DFT results

Q: What does PBE+D3(BJ) give for bulk Janus 3R-MoSSe ((0001) in-plane biaxial strain of -3%) (remark: without LO-TO splitting)?
A: The ω_max(Γ) is 449 1/cm.
Experimentally, MoSSe (Janus 2H-type monolayer, P3m1) has a highest zone-centre phonon of 441 cm⁻¹ (monolayer, 298 K, Raman).